Simulation summary

Task: estimate the EV93 result for the (010) surface of Ca2AlGeAs in P21/m (12.7 Å film).
Answer: calculated bandgap 0.6 eV

Task: estimate the hybrid DFT (HSE06) result for a (111) film of Rh3Ga (about 13 Å thick, with Al for the outermost Ga).
Answer: calculated bandgap 0.0 eV

Q: What does DFT (PBEsol) give for the (11-20) Mg2CoSn surface in P63/mmc, No. 194 (8.8 Å thick)?
A: The calculated bandgap is 0.0 eV.

Q: What does GFN1-xTB (tight binding) give for W2ZrMoS8 in Pmm2, No. 25 (remark: doubtful: it relaxed to a cell whose proportions differ from the given one's by over 8%)?
A: The calculated bandgap is 0.2 eV.

Q: What does DFT (PBEsol) give for a (100) slab of HfGeO4 (hafnium germanate) in I41/amd, No. 141 (10.0 Å thick)?
A: The calculated bandgap is 3.2 eV.

Q: What does MS2 give for ZrTi3Ta2Ge4 in Amm2, No. 38?
A: The calculated bandgap is 0.0 eV.

Task: estimate the HISS result for DyAgSb2 in P4/nmm, No. 129.
Answer: calculated bandgap 0.0 eV

In the lab, bulk CsBiS2 (β, CsSbS2 type, P21/c) shows a band gap of 1.43 eV.
Q: What does hybrid DFT (HSE06) give for the (001) surface of beta-CsBiS2 in P21/c (7.2 Å film)?
A: The calculated bandgap is 2.7 eV.

Q: What does hybrid DFT (HSE06) give for Ba3Al4 in Immm, No. 71?
A: The calculated bandgap is 0.0 eV.

Q: What does hybrid DFT (HSE06) give for the (100) surface of HfAgGe2 in P4/nmm (7.7 Å film)?
A: The calculated bandgap is 0.0 eV.

Task: estimate the hybrid DFT (HSE06) result for the (100) Pd2Au2Bi surface in P4/mbm, No. 127 (3.6 Å thick).
Answer: calculated bandgap 0.0 eV

Task: estimate the HSE03 result for the (101) surface of LiBiF4 in I41/a (14.3 Å film).
Answer: calculated bandgap 6.1 eV

Q: What does PBEsol0 give for Tl3AlGa2Se4Te2 in Cm?
A: The calculated bandgap is 0.8 eV.

Task: estimate the DFT (PBEsol) result for the (100) surface of Y2Pd2In in P4/mbm (11.5 Å film).
Answer: calculated bandgap 0.0 eV

Task: estimate the DFT (PBEsol) result for the (001) surface of Sr3MgIn in Cmcm (5.8 Å film).
Answer: calculated bandgap 0.0 eV

Task: estimate the BLYP result for LaYAuZn in P4mm, No. 99.
Answer: calculated bandgap 0.0 eV

Task: estimate the hybrid DFT (HSE06) result for the (010) La6CuSe5 surface in C2/m, No. 12 (6.4 Å thick).
Answer: calculated bandgap 0.0 eV

Q: What does hybrid DFT (HSE06) give for the (110) LiTlSe2 surface in I-42d, No. 122 (4.2 Å thick)?
A: The calculated bandgap is 2.3 eV.

Task: estimate the DFT (r2SCAN) result for the (010) CrPdAs surface in Pnma, No. 62 (7.5 Å thick).
Answer: calculated bandgap 0.0 eV

Task: estimate the HISS+SOC result for the (110) Fr2NiCl6 surface in Fm-3m, No. 225 (7.3 Å thick).
Answer: calculated bandgap 2.7 eV

In the lab, MgZn2O3 (alloy, P63mc) shows a band gap of 3.99 eV (film, optical transmission).
Task: estimate the HISS result for MgZn2O3 in P-3m1, No. 164.
Answer: calculated bandgap 4.8 eV

Task: estimate the hybrid DFT (HSE06) result for YFe2BSi in I4mm, No. 107.
Answer: calculated bandgap 0.0 eV

Q: What does r2SCAN+SOC give for the (100) surface of NbZnGa in P4/nmm (3.7 Å film)?
A: The calculated bandgap is 0.0 eV.

Experiment gives Mg0.4Cd0.6Te (alloy, F-43m) a band gap of 2.35 eV (film, 5 K).
Q: What does HISS give for ordered Mg0.4Cd0.6Te in Imm2, No. 44?
A: The calculated bandgap is 2.5 eV.

Task: estimate the hybrid DFT (HSE06) result for a film, in (110) orientation, of SrCd2 (~11 Å thick, outermost Cd replaced by Zn).
Answer: calculated bandgap 0.0 eV

Task: estimate the SCAN result for SiN (silicon mononitride) in Pnnm, No. 58.
Answer: calculated bandgap 2.0 eV

Q: What does DFT (r2SCAN) give for a (010) slab of YbBr2 (ytterbium(II) bromide) in Pnnm, No. 58 (16.9 Å thick) (remark: doubtful: two programs disagree under PBEsol; 4f levels left out)?
A: The calculated bandgap is 5.1 eV.

Task: estimate the r2SCAN+rVV10 result for the (100) surface of SrIrCoB2 in I-4m2 (3.7 Å film).
Answer: calculated bandgap 0.0 eV

Q: What does HSEsol give for the (11-20) CaTlSbCl6 surface in P312, No. 149 (10.5 Å thick)?
A: The calculated bandgap is 3.9 eV.

Q: What does HSE12s give for the (100) RhPt3 surface in I4/mmm, No. 139 (5.8 Å thick)?
A: The calculated bandgap is 0.0 eV.

Task: estimate the HSE03 result for a film, in (11-20) orientation, of Au2InSn (roughly 8 angstroms thick, using the ordered phase's crystallographic axes).
Answer: calculated bandgap 0.0 eV

Q: What does hybrid DFT (HSE06) give for the (001) Rh2WO6 surface in P42/mnm, No. 136 (18.0 Å thick)?
A: The calculated bandgap is 0.7 eV.